Simulation summary

InGa4AlN6 (P3m1) by GFN1-xTB (tight binding) → elastic constant C44 36.93 GPa
TaCrN2 (P4/mmm) by PET-OMat-S (machine-learned potential) → elastic constant C44 51.48 GPa, Poisson's ratio (Hill average) 0.333, longitudinal speed of sound in a polycrystal 6.085 km/s, transverse speed of sound in a polycrystal 3.047 km/s, elastic Debye temperature 473.4 K
B2 CoAl, on the lattice of CoFe by DFT (PBE) → elastic constant C44 144.3 GPa, largest spin moment on one atom 0.000 μB, Poisson's ratio (Hill average) 0.240, longitudinal speed of sound in a polycrystal 7.420 km/s, transverse speed of sound in a polycrystal 4.342 km/s, elastic Debye temperature 634.8 K [measured: unstrained CoAl (Pm-3m): Debye temperature = 630 K (calorimetric, adiabatic low-temperature calorimetry)]
HfNi6Al (P4/mmm) by MACE-MPA-0 (machine-learned potential) → elastic constant C44 121.4 GPa, Poisson's ratio (Hill average) 0.278, longitudinal speed of sound in a polycrystal 5.556 km/s, transverse speed of sound in a polycrystal 3.083 km/s, elastic Debye temperature 444.9 K
Li3Pd (I4/mmm), on the lattice of Li3In by DFT (PBE) → elastic constant C44 11.95 GPa
In5GaN6 (R3) by GFN1-xTB (tight binding) → elastic constant C44 25.71 GPa, Poisson's ratio (Hill average) 0.325, Vickers hardness (empirical estimate) 4.798 GPa, longitudinal speed of sound in a polycrystal 4.484 km/s, transverse speed of sound in a polycrystal 2.283 km/s, elastic Debye temperature 299.1 K
Zr2FeCu3 (R-3m) by EAM (force field) → elastic constant C44 53.21 GPa, Poisson's ratio (Hill average) 0.306, longitudinal speed of sound in a polycrystal 5.260 km/s, transverse speed of sound in a polycrystal 2.783 km/s, elastic Debye temperature 384.5 K
NaMgSb (P4/nmm), on the lattice of NaMgBi by PET-MAD-S 1.6 (machine-learned potential) → elastic constant C44 11.99 GPa, Poisson's ratio (Hill average) 0.238, longitudinal speed of sound in a polycrystal 3.646 km/s, transverse speed of sound in a polycrystal 2.138 km/s, elastic Debye temperature 230.0 K
Al5Co2MnNi2 (P4/mmm) by MACE-MPA-0 (machine-learned potential) → elastic constant C44 125.4 GPa, Poisson's ratio (Hill average) 0.274, longitudinal speed of sound in a polycrystal 6.694 km/s, transverse speed of sound in a polycrystal 3.737 km/s, elastic Debye temperature 540.4 K
Ti4CN3 (P4/mmm) by PET-OMAD-S (machine-learned potential) → elastic constant C44 145.2 GPa, Poisson's ratio (Hill average) 0.234, longitudinal speed of sound in a polycrystal 9.645 km/s, transverse speed of sound in a polycrystal 5.681 km/s, elastic Debye temperature 887.7 K
NaSnP (P6_3mc) by PET-OMAD-S (machine-learned potential) → elastic constant C44 12.38 GPa, Poisson's ratio (Hill average) 0.254, longitudinal speed of sound in a polycrystal 3.771 km/s, transverse speed of sound in a polycrystal 2.165 km/s, elastic Debye temperature 244.9 K
Sc3GaN4 (P4/mmm) by DFT (PBEsol) → elastic constant C44 157.8 GPa, Poisson's ratio (Hill average) 0.212, longitudinal speed of sound in a polycrystal 9.080 km/s, transverse speed of sound in a polycrystal 5.489 km/s, elastic Debye temperature 816.4 K